Simulation summary

CrB-type YGe in Cmcm, -3.6% uniaxial strain along [100]
functional: MS-B86bl
remark: doubtful
ΔE vs. the undeformed cell: 10.77 meV per atom

TiMo3Si2C6 in P3m1
functional: r²SCAN-L
mean atomic volume: 12.0 Å3/atom

PtNiCuAl3 in P4mm
functional: PET-OMat-S (machine-learned potential)
mean atomic volume: 13.4 Å3/atom

MgHgZn2S4 in R3m
functional: DFT-HSE06
minimum optical phonon frequency ω_min at the Γ point (imaginary modes negative): 34.31 cm⁻¹

RhIn2 in Fm-3m, using the AuIn2 cell parameters
functional: HISS
density of states N(E) averaged over approximately EF ± 0.2 eV: 0.448 states/eV per atom
⟨vF⟩: 10.39 10⁵ m/s

ZrPdP in P-62m
functional: DFT-r2SCAN
crystal density: 7.888 g/cm^3
⟨dNN⟩: 2.515 Å
a: 6.534 Å
lattice constant c: 3.905 Å
Zr-site bond length averaged over the 11 nearest neighbours: 2.885 Å

AlB2PAs2 in Imm2
functional: DFT-r2SCAN
formation energy: -0.22 eV/atom

MgCa3O4 in Pmmm
functional: DFT-r2SCAN
formation energy: -3.10 eV/atom

In6AlAs6Sb in R3m
functional: GAM
mean atomic volume: 31.0 Å3/atom

Tl3NbO4 in Imm2, under an applied pressure of 4 GPa
functional: DFT-r2SCAN
mean atomic volume: 19.0 Å3/atom

stannite CZTS, uniaxial [100] strain of +2.25%
functional: DFT-HSE06
mean atomic volume: 20.3 Å3/atom
experimental value: unstrained Cu2ZnSnS4 (I-4): volume 20.02 Å³/atom (293 K, diffraction)

B2 CoAl in Pm-3m, +2.4% shear strain between [110] and [001]
functional: rSCAN
calculated energy band gap: 0.00 eV
experimental value: unstrained CoAl (Pm-3m): band gap 0 eV (metallic, no gap)